FeS (P4/nmm): theory against experiment

Volume
- measured: 17.03 Å³/atom (298 K, diffraction)
- measured: 16.98 Å³/atom (diffraction)
- calculated, rev-vdW-DF2: 15.84 Å³/atom
- calculated, vdW-DF-cx: 15.46 Å³/atom
- calculated, PBE+D3(BJ): 15.46 Å³/atom
- calculated, rVV10: 16.39 Å³/atom
- calculated, r2SCAN+D3(BJ): 15.72 Å³/atom
- calculated, DFT (PBEsol): 15.98 Å³/atom
- calculated, HSE06+D3(BJ): 14.72 Å³/atom
- calculated, DFT (LDA): 15.13 Å³/atom
- calculated, r2SCAN+rVV10: 15.77 Å³/atom